Calculated properties

With PBE, we obtain for the (010) surface of RuNi3N in C2/m (8.9 Å film) an average nearest-neighbour interatomic distance of 1.880 angstrom, a film thickness (nucleus to nucleus) of 8.465 angstrom and a shortest interatomic contact of 1.770 angstrom.
Calculations on Te on the Sb site (site 1 of 5) in ordered In0.8Ga0.2Sb in R3m (x_Te = 6.67%) with LDA yield a density of electronic states g(E) within roughly 0.4 eV on either side of the Fermi level of 0.120 states/eV per atom.
With PBE, we obtain for Pt2 S7 Sb1 Sn2 in Cm (dopants close together) (remark: doubtful: it includes the strain energy of another functional's geometry) a pair interaction energy E_int (negative values indicate attraction) of 0.376 eV.
With LDA, we obtain for a neutral Ru vacancy in In2 Li1 Ru1 in Fm-3m (32-atom simulation cell, with respect to the elemental phases) (remark: doubtful: it includes the strain energy of another functional's geometry) a formation energy of -0.14 eV.
With PBEsol, we obtain for Mg1 O3 Si1 in C2/m an elastic-constant Debye temperature T_D of 773.0 K. When Mg1 O3 Si1 (Pbca) is measured, the Debye temperature is 732 K (single crystal, from elastic constants, mean sound speed from measured single-crystal elastic constants).
Calculations on a (10-10)-oriented 2H-AlP surface (thickness t = 13.3 Å) with PBE+D3(BJ) (remark: doubtful: it includes the strain energy of another functional's geometry) yield a specific surface energy of 1.08 J/m^2.
With r2SCAN, we obtain for a (110)-oriented CsCl-type CoTi surface (thickness t = 6.3 Å) (remark: doubtful) a density of electronic states g(E) within roughly 0.2 eV on either side of the Fermi level of 0.615 states/eV per atom, a spin polarisation in the vicinity of the Fermi level of -2.49 % and a maximum local spin moment of 1.302 Bohr magnetons.
With PBEsol, we obtain for C on the N site in Cu2 F1 N1 in P-4m2 (1 out of 8) a substitution energy of 1.40 eV.
With PET-OMat-S+D3(BJ) (machine-learned potential), we obtain for GeP in C2/m a volume of 19.5 Å³/atom. Experiment gives it a volume of 20.75 Å³/atom (90 K, diffraction).
With LDA, we obtain for a (0001)-oriented corundum-type Ga2O3 surface (thickness t = 9.0 Å) an IP of 7.27 eV.
Calculations on O on the N site in C1 N2 Ta4 in I4/mmm (x_O = 25%) with LDA yield a density of electronic states g(E) within roughly 0.4 eV on either side of the Fermi level of 0.397 states/eV per atom.
With HSE06@PBE, we obtain for a 2D sheet of Al1 B1 N2 an electron affinity of 1.68 eV.